Calculated properties

Sc3InN4 [Pm-3m], at 2.5 GPa; r2SCAN; unit-cell edge length a 4.535 angstrom; ρ 5.441 g/cc; average nearest-neighbor distance 2.268 angstrom; minimum first-shell coordination distance d_min of Sc 2.268 angstrom; largest Sc–ligand distance in the first coordination shell 2.268 angstrom; volume change -1.205 %
trigonal Hf6CNO [P312, trigonal], -3% uniaxial strain along [1-100]; r2SCAN; unit-cell edge length a 5.493 angstrom; unit cell dimension c 5.180 angstrom; ρ 13.40 g/cc; average nearest-neighbor distance 2.228 angstrom; minimum first-shell coordination distance d_min of O 2.253 angstrom; largest O–ligand distance in the first coordination shell 2.319 angstrom
tetragonal Rh2CuAl3 [P4/mmm, tetragonal]; r2SCAN; unit-cell edge length a 2.959 angstrom; unit cell dimension c 8.993 angstrom; ρ 7.386 g/cc; average nearest-neighbor distance 2.571 angstrom
rhombohedral Nb2V3Al [R-3m, rhombohedral]; r2SCAN; unit-cell edge length a 4.908 angstrom; unit cell dimension c 13.13 angstrom; ρ 6.650 g/cc; average nearest-neighbor distance 2.623 angstrom; mean Nb–neighbor distance (16 nearest neighbors) 3.000 angstrom
orthorhombic Al2B3N5 [Imm2, orthorhombic], -2% biaxial strain in the (001) plane; r2SCAN; unit-cell edge length a 2.704 angstrom; b lattice parameter 13.45 angstrom; unit cell dimension c 4.053 angstrom; ρ 3.525 g/cc; average nearest-neighbor distance 1.624 angstrom; minimum first-shell coordination distance d_min of Al 1.816 angstrom
tetragonal YPd2Ge2 [I4/mmm, tetragonal]; r2SCAN; unit-cell edge length a 4.242 angstrom; unit cell dimension c 10.12 angstrom; ρ 8.154 g/cc; average nearest-neighbor distance 2.615 angstrom
hexagonal Nb4B2SnGe [P-6m2, hexagonal]; r2SCAN; unit-cell edge length a 3.313 angstrom; unit cell dimension c 13.19 angstrom; ρ 7.741 g/cc; average nearest-neighbor distance 2.409 angstrom
orthorhombic GaAl4PAs4 [Imm2, orthorhombic]; r2SCAN; unit-cell edge length a 3.986 angstrom; b lattice parameter 19.92 angstrom; unit cell dimension c 5.630 angstrom; ρ 3.776 g/cc; average nearest-neighbor distance 2.422 angstrom; minimum first-shell coordination distance d_min of Ga 2.402 angstrom
TlVOBr3Cl [P1]; r2SCAN+rVV10 (remark: doubtful: two programs disagree under rVV10); unit-cell edge length a 3.931 angstrom; unit cell dimension c 7.449 angstrom
Pb3SnO6 [R-3]; r2SCAN; unit-cell edge length a 5.930 angstrom; unit cell dimension c 14.19 angstrom; ρ 9.639 g/cc; average nearest-neighbor distance 2.178 angstrom; minimum first-shell coordination distance d_min of Sn 2.070 angstrom; largest Sn–ligand distance in the first coordination shell 2.070 angstrom
tetragonal Mg3Zr [P4/mmm, tetragonal]; r2SCAN; unit-cell edge length a 3.194 angstrom; unit cell dimension c 8.698 angstrom; ρ 3.072 g/cc; average nearest-neighbor distance 3.127 angstrom
Ca3AlN3 [P4/mmm], +1% uniaxial strain along [001]; r2SCAN; unit-cell edge length a 3.537 angstrom; unit cell dimension c 9.110 angstrom; ρ 2.757 g/cc; average nearest-neighbor distance 2.100 angstrom; minimum first-shell coordination distance d_min of N 1.749 angstrom; largest N–ligand distance in the first coordination shell 2.501 angstrom [experiment: unstrained Ca3AlN3 (monoclinic, P21/c): density = 2.993 g/cm³ (single crystal, calculated from X-ray cell)]
orthorhombic InGaZnO4 (indium gallium zinc oxide) [Imma, orthorhombic]; r2SCAN; unit-cell edge length a 6.029 angstrom; b lattice parameter 6.185 angstrom; unit cell dimension c 8.640 angstrom; ρ 6.472 g/cc; average nearest-neighbor distance 2.019 angstrom [experiment: InGaZnO4 (R-3m): density = 6.1 g/cm³ (single crystal, epitaxial film, X-ray reflectivity)]
orthorhombic Ca3SiO [Imma, orthorhombic], -2.4% uniaxial strain along [010]; r2SCAN; unit-cell edge length a 6.660 angstrom; b lattice parameter 9.162 angstrom; unit cell dimension c 6.695 angstrom; ρ 2.672 g/cc; average nearest-neighbor distance 2.484 angstrom; minimum first-shell coordination distance d_min of Ca 2.305 angstrom [experiment: Ca3SiO (Imma): a = 6.668, b = 9.43, c = 6.668 Å (single crystal, 295 K, single-crystal XRD, on the paper's own axes)]
PdSe2 [P21/c], at 1 GPa; PBEsol (remark: doubtful: the cell's symmetry or starting geometry may have kept it from a lower structure); unit-cell edge length a 4.003 angstrom; b lattice parameter 5.791 angstrom; unit cell dimension c 5.911 angstrom; ρ 7.253 g/cc; average nearest-neighbor distance 2.444 angstrom; minimum first-shell coordination distance d_min of Se 2.435 angstrom [experiment: PdSe2 (distorted pyrite-type orthorhombic, Pbca) at ambient pressure: density = 6.77 g/cm³]
orthorhombic Al3NPAs [Imm2, orthorhombic], +0.5% uniaxial strain along [010]; r2SCAN; unit-cell edge length a 3.675 angstrom; b lattice parameter 3.697 angstrom; unit cell dimension c 15.10 angstrom; ρ 3.250 g/cc; average nearest-neighbor distance 2.184 angstrom; minimum first-shell coordination distance d_min of N 2.023 angstrom
orthorhombic Ba4Pd4Te3Se [Imm2, orthorhombic], +3% biaxial strain in the (010) plane; r2SCAN; unit-cell edge length a 4.820 angstrom; b lattice parameter 17.61 angstrom; unit cell dimension c 8.352 angstrom; ρ 6.729 g/cc; average nearest-neighbor distance 3.002 angstrom; minimum first-shell coordination distance d_min of Te 2.783 angstrom
wurtzite magnesium selenide [P6_3mc, hexagonal]; r2SCAN; unit-cell edge length a 4.222 angstrom; unit cell dimension c 6.813 angstrom; ρ 3.261 g/cc; average nearest-neighbor distance 2.574 angstrom; minimum first-shell coordination distance d_min of Se 2.574 angstrom; largest Se–ligand distance in the first coordination shell 2.581 angstrom [experiment: a = 4.145, c = 6.723 Å (hexagonal); MgSe (rock salt, Fm-3m): density = 4.21 g/cm³]
D019 Ti3Ga [P63/mmc]; r2SCAN; unit-cell edge length a 5.685 angstrom; unit cell dimension c 4.619 angstrom; ρ 5.480 g/cc; average nearest-neighbor distance 2.784 angstrom [experiment: a = 5.742, c = 4.635 Å (diffraction)]
tetragonal PrRhSi [P4/nmm, tetragonal]; PBEsol; unit-cell edge length a 4.035 angstrom; unit cell dimension c 7.001 angstrom; ρ 7.921 g/cc; average nearest-neighbor distance 2.627 angstrom
Ag2O3 [Fdd2]; r2SCAN; unit-cell edge length a 10.51 angstrom; b lattice parameter 12.92 angstrom; unit cell dimension c 3.681 angstrom; ρ 7.012 g/cc; average nearest-neighbor distance 1.984 angstrom [experiment: a = 10.49, b = 12.869, c = 3.664 Å (diffraction, on the paper's own axes), density = 7.084 g/cm³]
GaS [R-3m], -0.5% uniaxial strain along [0001]; r2SCAN+D3(BJ); unit-cell edge length a 3.587 angstrom; unit cell dimension c 23.06 angstrom; ρ 3.947 g/cc; average nearest-neighbor distance 2.328 angstrom; minimum first-shell coordination distance d_min of S 2.328 angstrom; largest S–ligand distance in the first coordination shell 2.328 angstrom [experiment: unstrained GaS (3-layer polytype, R-3m): a = 3.605, c = 23.45 Å (powder X-ray diffraction); unstrained GaS (hexagonal, P63/mmc): density = 3.75 g/cm³]
Al4GaP4As [Imm2]; r2SCAN; unit-cell edge length a 3.899 angstrom; b lattice parameter 3.899 angstrom; unit cell dimension c 27.56 angstrom; ρ 2.985 g/cc; average nearest-neighbor distance 2.381 angstrom
ScGa2AlN4 [P-4m2], -3% biaxial strain in the (110) plane; r2SCAN; unit-cell edge length a 3.238 angstrom; unit cell dimension c 8.851 angstrom; ρ 4.795 g/cc; average nearest-neighbor distance 1.942 angstrom; minimum first-shell coordination distance d_min of N 1.891 angstrom; largest N–ligand distance in the first coordination shell 2.054 angstrom